DFT-r2SCAN predicts that a (001) slab of La3SiI5 [P-1] (9.1 Å thick film) has a valence band maximum below the vacuum level of 3.99 eV.
DFT (LDA) gives a (001) slab of sodium tetrathioarsenate [I-43m] (7.0 Å thick film) a valence band maximum below the vacuum level of 6.19 eV.
DFT-PBE gives a (110) slab of B3 magnesium monoxide (6.5 Å thick film) a valence band maximum below the vacuum level of 5.55 eV. In experiments on MgO (Fm-3m), the ionisation energy is 9.1 eV (UPS).
DFT-PBEsol predicts that a (11-20) slab of rubidium hexafluoroantimonate [R-3] (7.7 Å thick film) has a valence band maximum below the vacuum level of 9.75 eV.
HSE06@PBE gives a sheet of Bi3Sb3Se2STe6 (remark: doubtful: the step to a band edge, which was taken from another method's bands, may not hold here) a valence band maximum below the vacuum level of 5.14 eV.
r2SCAN+D3(BJ) predicts that a 2D sheet of indium(II) sulfide [P-6m2] (4-layer) has a valence band maximum below the vacuum level of 6.12 eV.
DFT-PBE predicts that a (001) slab of zirconium orthogermanate [I4_1/a] (5.3 Å thick film) has a valence band maximum below the vacuum level of 7.19 eV.
revPBE+D3(BJ) predicts that a (110) slab of SnSiO4 [C222_1] (5.3 Å thick film) has a valence band maximum below the vacuum level of 8.39 eV.
DFT-r2SCAN gives the (001) surface of α-PbF2 [Pnma] (15.3 Å film) a valence band maximum below the vacuum level of 6.55 eV.
DFT-PBE predicts that a (001) film of MgTe (about 12 Å thick) has a valence band maximum below the vacuum level of 5.05 eV.
DFT-PBE predicts that the (110) surface of zinc-blende SiGe [F-43m] (9.8 Å film, hydrogen-capped) has a valence band maximum below the vacuum level of 4.52 eV.
WC gives a sheet of Pb2SO a valence band maximum below the vacuum level of 4.18 eV.
DFT-PBE predicts that a (11-20) slab of 2H-copper(I) gallium oxide [P6_3/mmc] (6.0 Å thick film) has a valence band maximum below the vacuum level of 4.98 eV.
DFT-PBE gives a (010) slab of Ba2LaNbO6 [C2/m] (9.1 Å thick film) a valence band maximum below the vacuum level of 4.73 eV.
DFT-r2SCAN predicts that a (11-20) slab of Sn2SSe [R-3m] (4.1 Å thick film) has a valence band maximum below the vacuum level of 5.06 eV.
DFT-PBEsol gives a (110)-oriented film of boron antimonide (≈8 Å thick, Sb → P substitution at the outermost Sb sites) a valence band maximum below the vacuum level of 4.91 eV.
DFT (LDA) predicts that a sheet of 1T-SnSe2 [P-3m1] (3 layers) has a valence band maximum below the vacuum level of 6.12 eV.
DFT-HSE06 gives a 2D sheet of BiInSe2Te [R3m] (3-layer) (remark: doubtful) a valence band maximum below the vacuum level of 5.69 eV.
DFT-PBEsol predicts that a (100) slab of RbO [Immm] (10.4 Å thick film) has a valence band maximum below the vacuum level of 2.03 eV.
PBE+D3(BJ) gives a sheet of InGaSeTe [R3m] (2 layers) (remark: doubtful) a valence band maximum below the vacuum level of 5.59 eV.
r2SCAN+D3(BJ) predicts that the (110) surface of AlN [F-43m] (9.3 Å film) has a valence band maximum below the vacuum level of 5.84 eV. In experiments on AlN (P63mc), the ionisation energy is 9.5 eV (air-exposed epitaxial film, unchanged after sputter and anneal, synchrotron ARUPS).
DFT-HSE06 predicts that a (11-20) slab of Ga2Al3As5 [Cm] (4.0 Å thick film) has a valence band maximum below the vacuum level of 5.95 eV.
DFT (LDA) gives a (111) slab of cesium hexabromoselenate(IV) [Fm-3m] (6.2 Å thick film) a valence band maximum below the vacuum level of 6.41 eV.
r2SCAN+rVV10 predicts that a sheet of GeBiSbTe4 [R3m] (1 layer) (remark: doubtful) has a valence band maximum below the vacuum level of 4.63 eV.
DFT-PBE predicts that a (110) slab of LT-TiPtGe (4.2 Å thick film) has a valence band maximum below the vacuum level of 4.10 eV.
r2SCAN+D3(BJ) predicts that a 2D sheet of CdI2-type magnesium diiodide (2-layer) has a valence band maximum below the vacuum level of 6.71 eV.
revPBE+D3(BJ) predicts that a (11-20) slab of Al2PAs [R3m] (6.0 Å thick film) has a valence band maximum below the vacuum level of 5.32 eV.
DFT-PBE predicts that a (010) slab of SnGeN2 [Ima2] (3.9 Å thick film) has a valence band maximum below the vacuum level of 4.95 eV.
HSE06@PBE gives a 2D sheet of orthorhombic stannous selenide [Pnma] (2-layer) a valence band maximum below the vacuum level of 4.62 eV. In experiments on SnSe (orthorhombic (GeS-type, Pnma)), the ionisation energy is 4.92 eV ((100) face, XPS secondary cut-off).
DFT-r2SCAN gives the (11-20) surface of NaSnN [P63mc] (5.0 Å film) a valence band maximum below the vacuum level of 3.02 eV.
DFT-PBEsol predicts that a (11-20) slab of NaInSe2 [R-3m] (5.9 Å thick film) has a valence band maximum below the vacuum level of 4.69 eV.
HSE06@PBE predicts that a sheet of CaPb3I8 [P-3m1] (2 layers) has a valence band maximum below the vacuum level of 6.78 eV.